Crystal & Symmetry & Method & Volume [Å³ per atom] & experimental value \\
\hline
cubic HfO2 & Fm-3m & MACE-MPA-0+D3(BJ) (machine-learned potential) & 10.7 & volume = 11.15 Å³/atom (diffraction) \\